{"formula": "Ag2CaGeS3Se", "sg": "P21", "xc": "DFT-r2SCAN", "energy of formation [eV/atom]": -0.8}
{"formula": "VZrF6", "sg": "I4/mmm", "xc": "DFT-PBEsol", "net moment [μB/atom]": 0.0}
{"formula": "C7H5Bi", "sg": "Pc", "xc": "rVV10", "volume [Å³/atom]": 12}
{"formula": "cubic perovskite VSrO3", "xc": "DFT-PBEsol", "theoretical band gap [eV]": 0.0}
{"formula": "Al8Fe4Zr", "sg": "I4/mmm", "case": "under 5 GPa", "xc": "DFT-PBEsol", "transverse speed of sound in a polycrystal [km/s]": 4.603, "elastic Debye temperature [K]": 640.9}
{"formula": "AlRbS2", "sg": "Ama2", "xc": "DFT-PBEsol", "remark": "doubtful", "hole mass (harmonic mean over directions) [m_e]": 2.226}
{"formula": "Sn2GeZnSe4", "sg": "Pm", "xc": "rVV10", "volume [Å³/atom]": 27}
{"formula": "NiRu2Ti", "sg": "P4/mmm", "case": "lattice fixed to that of WRu2Ni", "xc": "LAK", "net moment [μB/atom]": 0.1}
{"formula": "AlIn4P3Sb2", "sg": "Imm2", "xc": "DFT-PBEsol", "bulk modulus [GPa]": 58}
{"formula": "ZrAuSn", "sg": "Pnma", "xc": "TM", "energy of formation [eV/atom]": -0.6}
{"formula": "Au7PdNi", "sg": "P-31m", "xc": "DFT-r2SCAN", "volume [Å³/atom]": 17}
{"formula": "ZnCd3SeTe3", "sg": "P3m1", "xc": "MS2", "volume [Å³/atom]": 31}
{"formula": "WInN3", "sg": "Pmc21", "case": "lattice fixed to that of YWN3", "xc": "DFT-HSE06", "theoretical band gap [eV]": 1.4}
{"formula": "Al4Ag5", "sg": "Immm", "case": "under biaxial strain of -2.4% in the (010) plane", "xc": "DFT-PBEsol", "density of states within about 0.2 eV of the Fermi level [states/eV per atom]": 0.322, "energy relative to the unstrained cell [meV/atom]": 0.859, "mean in-plane stress, positive in tension [GPa]": -0.524}
{"formula": "TaPtS4", "sg": "P2/m", "xc": "r²SCAN+D3(BJ)", "shortest distance from Pt to its first shell of neighbours [Å]": 2.419, "longest distance from Pt to its first shell of neighbours [Å]": 2.422}
{"formula": "Co2Rh3", "sg": "Cmmm", "xc": "PET-OMat-S (machine-learned potential)", "lowest optical phonon at the zone centre (negative if imaginary) [cm⁻¹]": 112.1}
{"formula": "Ga5Mn2Hf", "sg": "I4/mmm", "case": "ferromagnetic (101) planes stacked antiferromagnetically", "xc": "DFT-r2SCAN", "net moment [μB/atom]": 0.0}
{"formula": "NbInS3", "sg": "P21/m", "xc": "DFT (LDA)", "remark": "doubtful: it includes the strain energy of another functional's geometry", "energy of formation [eV/atom]": -0.9}
{"formula": "Na8SF6", "sg": "R-3", "xc": "PET-MAD-S 1.6+D3(BJ) (machine-learned potential)", "elastic constant C11 [GPa]": 60.09, "elastic constant C12 [GPa]": 38.78, "elastic constant C13 [GPa]": 20.25, "elastic constant C33 [GPa]": 47.05, "elastic constant C44 [GPa]": 7.02}
{"formula": "Zr5NbC5", "sg": "C2/m", "case": "+0.75% uniaxial strain along [001]", "xc": "PET-OMAD-S (machine-learned potential)", "volume [Å³/atom]": 14}
{"formula": "Ti4CrN4", "sg": "I4/m", "case": "+3.6% biaxial strain in the (001) plane", "xc": "mBEEF", "net moment [μB/atom]": 0.3}
{"formula": "ZnCuRuMg", "sg": "Pmmm", "case": "+3.6% biaxial strain parallel to (001), zero out-of-plane strain", "xc": "vdW-DF2", "density of states within about 0.2 eV of the Fermi level [states/eV per atom]": 0.514, "mean Fermi velocity [10⁵ m/s]": 3.651, "energy relative to the unstrained cell [meV/atom]": 26.02, "mean in-plane stress, positive in tension [GPa]": 7.009}
{"formula": "Hg2Zn3Te5", "sg": "I-4m2", "case": "-3% biaxial strain in the (001) plane", "xc": "rev-vdW-DF2", "theoretical band gap [eV]": 0.0}
{"formula": "Zr2S", "sg": "P63/mmc", "xc": "PET-MAD-S 1.6 (machine-learned potential)", "energy of formation [eV/atom]": -1.2}
{"formula": "InScY6N8", "sg": "P2/m", "xc": "DFT-r2SCAN", "volume [Å³/atom]": 14}
{"formula": "MnCa2SbO6", "sg": "C2/m", "xc": "r²SCANh", "remark": "not the ground state", "net moment [μB/atom]": 0.4}
{"formula": "Pd3IrGe2Si2", "sg": "P4mm", "xc": "PET-OMat-S (machine-learned potential)", "energy of formation [eV/atom]": -0.4}
{"formula": "SnZr4S7Se3", "sg": "P3m1", "xc": "r²SCAN+D3(BJ)", "volume [Å³/atom]": 24}
{"formula": "kesterite ZnAg2SiS4", "case": "under biaxial strain of -1.5% in the (001) plane", "xc": "DFT-r2SCAN", "volume [Å³/atom]": 21}
{"formula": "YGe2", "sg": "C2/m", "xc": "PET-OMAD-S (machine-learned potential)", "energy relative to the AlB2 type structure [meV/atom]": -28.09}
{"formula": "Sr2FeMoO6", "sg": "P4/mmm", "xc": "TPSS", "remark": "doubtful", "net moment [μB/atom]": 0.3, "experimental value": "Sr2FeMoO6 (B-site ordered tetragonal double perovskite, I4/m): saturation moment per atom = 0.38 μB (ceramic, 5 K, SQUID magnetometry)"}
{"formula": "indium monotelluride (InTe)", "case": "2D slab", "xc": "DFT-PBEsol", "ionization energy [eV]": 5.5}